Calculated properties

Compound, Space group, System, Functional, Remark, Mean atomic volume [A^3/atom], observed
ZrPd6Ga, Amm2, +1% biaxial strain in the (001) plane, DFT (PBEsol), -, 15.2, -
C38H22, P21/c, external pressure of 0.5 GPa, r2SCAN+D3(BJ), -, 9.8, "C38H22 (P21/c) at ambient pressure: volume = 10.64 Å³/atom (173 K, diffraction)"
TiSiC2, P63mc, -, MACE-MPA-0 (machine-learned potential), -, 11.6, -
Ga2AsBi, I-42d, -, PET-OMAD-S (machine-learned potential), -, 26.8, -
Sc2TaNbO8, Pnc2, at 16 GPa, r2SCAN meta-GGA, -, 10.8, -
YNiAu4, F-43m, -, SevenNet-l3i5 (machine-learned potential), -, 19.5, -
SrCaPt6In4, P6/mmm, -, PET-MAD-S 1.6 (machine-learned potential), -, 20.7, -
Ru2PtPdNi4, Pmm2, -, r2SCAN meta-GGA, -, 12.5, -
BaPt3Cu2, P6/mmm, +2.4% [0001] uniaxial strain, r2SCAN+SOC, -, 18.2, -
Sr2ZnPBi, Cmc21, external pressure of 2 GPa, DFT (PBEsol), -, 26.9, -
Ga5NPAs3, Imm2, -, HSE06 hybrid DFT, -, 19.6, -
Sr2Pd3MgBi4, P-4m2, -, r2SCAN meta-GGA, -, 26.3, -
PdSiSe3, C2/m, +1% [100] uniaxial strain, rev-vdW-DF2, -, 24.0, -
CAl4Cl6O, R3m, -, rVV10, -, 26.0, -
MgCd2Hg2Te5, C2/m, -, SevenNet-l3i5 (machine-learned potential), -, 28.9, -
Rb2K2Cd2SnSi, Amm2, -, MACE-MPA-0 (machine-learned potential), -, 37.8, -
Ti5Mo3, P4/mmm, -0.75% [001] uniaxial strain, r2SCAN meta-GGA, -, 16.2, -
PtGa2SnO6, R3, -, HSE06 hybrid DFT, -, 11.2, -
FePdNi, P-6m2, -, MACE-MPA-0 (machine-learned potential), -, 13.1, -
Ti2GaC, R3m, -1% uniaxial strain along [1-100], SevenNet-0 (machine-learned potential), -, 13.8, -
MnGe4Se5, I4, -, PET-OMat-S (machine-learned potential), not the ground state, 22.9, -
TaNbAgCo3, R3m, -, DFT (PBEsol), -, 13.5, -
La2Rh3Hg, R-3m, -, PET-MAD-S 1.6 (machine-learned potential), -, 20.1, -
Ti7Fe4Co2, C2/m, at 3 GPa, PET-OMat-S (machine-learned potential), -, 13.3, -